[DFT-PBEsol] monoclinic ZrO2 (P21/c), -1.5% uniaxial strain along [010]: atomic volume = 11.6 Å³/atom [experimental value: unstrained ZrO2 (P21/c): volume = 11.70 Å³/atom (diffraction)]
[MEAM (force field)] L12 Fe3Pt, +2.4% biaxial strain in the (001) plane: atomic volume = 12.7 Å³/atom [experimental value: unstrained Fe3Pt (Pm-3m): volume = 14.49 Å³/atom (diffraction)]